Ga5AlN2P4 (P3m1), -1.6% biaxial strain in the (11-20) plane by PET-OMat-S+D3(BJ) (machine-learned potential) → frequency of the lowest Γ-point optical mode (negative values denote imaginary frequencies) 46.10 cm⁻¹
PbSn3Si2 (#44) by PET-OMAD-S (machine-learned potential) → enthalpy of formation 0.2 eV/atom
InRu3Sc2 (#65) by HSE (remark: without LO-TO splitting) → ω_max(Γ) 260 cm⁻¹
powellite (MoCaO4) by PET-MAD-S 1.6 (machine-learned potential) → average κ_L at 300 K 3.345 W/(m·K), κ_L (⊥ c, 300 K) 3.559 W/(m·K), lattice thermal conductivity in the c direction at 300 K 2.917 W/(m·K), average κ_L at 300 K (isotopically pure) 3.386 W/(m·K); vs lab value: thermal conductivity = 3.97 W/(m K) (298 K), thermal conductivity = 3.95 W/(m K) (in the basal plane, 295 K, quoted from Flournoy and Brixner 1965), thermal conductivity = 3.82 W/(m K) (along c, 295 K, quoted from Flournoy and Brixner 1965)
HfGe (#63) by HSE (remark: doubtful) → average electron speed at the Fermi level 4.894 10⁵ m/s
MnHgSeTe (#156) by LDA (remark: not the ground state) → near-Fermi-level density of states (DOS, window half-width ≈ 0.4 eV) 0.419 states/eV per atom, DOS spin polarization near E_F -64.30 %, largest local spin magnetic moment μ_spin 4.243 μB
B7P2As3Sb2 (#160), (11-20) biaxial strain, ε = +2.4% by GGA-PBEsol (remark: doubtful: the gap is so narrow that the bands may be crossed or inverted) → calculated VBM–CBM gap 0.1 eV
Zn3Ca2BaO3S3 (#146) by GW (G₀W₀@HSE06) → calculated VBM–CBM gap 4.5 eV
TlAgCs2Cl2F4 (#139) by GGA-PBEsol (remark: doubtful) → average electronic part of the relative permittivity 3.863, directionally averaged long-wavelength refractive index 1.966
ZnCu2Sc3 (#123) by HSE → frequency of the lowest Γ-point optical mode (negative values denote imaginary frequencies) 104.4 cm⁻¹
BaZnAsH (P3m1) by TASK → m_e* 0.20 m_e
Zr3C2Si (#194) by PET-MAD-S 1.6 (machine-learned potential) → bulk modulus 163 GPa
Zn2CdBeSe4 (#160) by MACE-MPA-0 (machine-learned potential) → frequency of the lowest Γ-point optical mode (negative values denote imaginary frequencies) 31.15 cm⁻¹
Cd5Mg2Te7 (#160) by HISS → calculated VBM–CBM gap 2.2 eV
Co4Ge (#87) by GGA-PBEsol → near-Fermi-level density of states (DOS, window half-width ≈ 0.4 eV) 1.272 states/eV per atom, DOS spin polarization near E_F -43.52 %, maximum phonon frequency at Γ (simulation cell) 281.9 cm⁻¹, largest local spin magnetic moment μ_spin 1.197 μB
Ba2SrHf3O9 (P-3m1) by HSE06+BSE → refractive index n at 589 nm with electron-hole interaction 2.093
Cs2TeCl4IBr (#107) by GGA-PBEsol → bulk modulus 11 GPa
Ac2SH4 (#166) by GGA-PBEsol → directional harmonic mean hole mass ⟨1/m_h*⟩⁻¹ 0.366 m_e, G_Hill 40.31 GPa, Hill-averaged Young's modulus 101.5 GPa, elastic constant C11 146.6 GPa, elastic constant C12 45.79 GPa
VLiF6 (#225) by HSE → calculated direct band gap 5.034 eV
Pb2HfOS3 (Immm), on the lattice of Ba2HfOS3 by MACE-MPA-0 (machine-learned potential) (remark: without LO-TO splitting) → ω_max(Γ) 308 cm⁻¹
InMoCa2N (#123) by PET-OMat-S (machine-learned potential) → elastic constant C44 59.56 GPa, ν (Hill average) 0.267, aggregate compressional wave velocity V_P 5.076 km/s, isotropic aggregate V_S 2.864 km/s, Debye temperature from elastic wave velocities 347.6 K
Cd3ZnSe4 (Amm2), +1.2% shear strain between [010] and [100] by r²SCAN → frequency of the lowest Γ-point optical mode (negative values denote imaginary frequencies) 34.04 cm⁻¹
SnSi2C3 (#44) by LDA → calculated VBM–CBM gap 1.1 eV
Ca2Sr3BaO6 (#12) by r²SCAN → volume per atom 17 Å³/atom